Calculated properties

At the PET-OMAD-S+D3(BJ) (machine-learned potential) level, monoclinic Sn5S3Se7 (Cm) shows a formation energy of -0.43 eV/atom.

At the LDA level, trigonal Sn4Ge7Si (P3m1) (+1.6% biaxial strain in the (0001) plane) shows a volume of 26.1 Å³/atom.

According to PBE+D3(BJ), orthorhombic LiTa2O5 (Pmmn) has a density of states within about 0.4 eV of the Fermi level of 0.127 states/eV per atom.

According to MACE-MPA-0 (machine-learned potential), trigonal MgCdCa8Se10 (P3m1) has a shear modulus (Hill average) of 13.34 GPa, a Young's modulus (Hill average) of 36.06 GPa, an elastic constant C11 of 54.98 GPa, an elastic constant C12 of 44.06 GPa, an elastic constant C13 of 20.40 GPa and an elastic constant C33 of 85.25 GPa.

According to PBEsol, tetragonal Cd2SeS (P-4m2) (-1% uniaxial strain along [100]) has an electron effective mass of 0.08 m_e.

According to EAM (force field), rhombohedral AlNi (R-3m) (remark: doubtful: it relaxed to a cell whose proportions differ from the given one's by over 8%) has a volume of 13.8 Å³/atom. When AlNi (Pm-3m) is measured, the volume is 11.96 Å³/atom (diffraction).

According to r2SCAN, trigonal Rb2PtC2 (P-3m1) (on the lattice of Cs2PtC2) has a mean distance to the nearest neighbour of 2.235 Å and a mean distance from the Rb site to its 15 nearest neighbours of 3.813 Å.

According to PBEsol, tetragonal TaNbCo6 (P4/mmm) (remark: without LO-TO splitting) has a highest zone-center phonon of 269 cm-1.

According to PBE, β-SnSe has a calculated smallest direct gap of 0.298 eV. Experiment gives SnSe (orthorhombic layered, Pnma) a smallest direct gap of 1.06 eV (single crystal, 300 K, spectroscopic ellipsometry).

According to r²SCAN+D3(BJ), monoclinic Sn2Mo2S3Te5 (Pm) (remark: doubtful) has a density of states within about 0.4 eV of the Fermi level of 0.316 states/eV per atom.

According to HSE06, orthorhombic SnSiGe2 (Pmm2) (remark: doubtful: the gap is so narrow that the bands may be crossed or inverted) has a calculated smallest direct gap of 0.483 eV.

According to optB88-vdW, orthorhombic CoPt2Ni (Pmmm) has a density of states within about 0.2 eV of the Fermi level of 1.227 states/eV per atom, a mean Fermi velocity of 2.982 10⁵ m/s, a spin polarisation near the Fermi level of -52.98 % and a largest spin moment on one atom of 1.890 μB.

At the SCAN level, B2 MgAg (Pm-3m) shows a density of states within about 0.2 eV of the Fermi level of 0.262 states/eV per atom, a mean Fermi velocity of 13.40 10⁵ m/s, a shear modulus (Hill average) of 37.84 GPa, a Young's modulus (Hill average) of 97.70 GPa, an elastic constant C11 of 105.5 GPa and an elastic constant C12 of 64.07 GPa. When it is measured, the C11 is 83.8 GPa (beta', single crystal, 300 K) and the C12 is 56 GPa (B2, single crystal, 298 K).

According to PBEsol, trigonal Sn3STe2 (P-3m1) (-2% uniaxial strain along [0001]) (remark: without LO-TO splitting) has a highest zone-center phonon of 180 cm-1.

According to PBEsol, MgZn2S3 (Cc) (+1.8% shear strain between [001] and [010]) has a hole mass (harmonic mean over directions) of 0.475 m_e.

According to PET-OMAD-S+D3(BJ) (machine-learned potential), Li5F3Cl2 (R-3m) has a volume of 10.8 Å³/atom.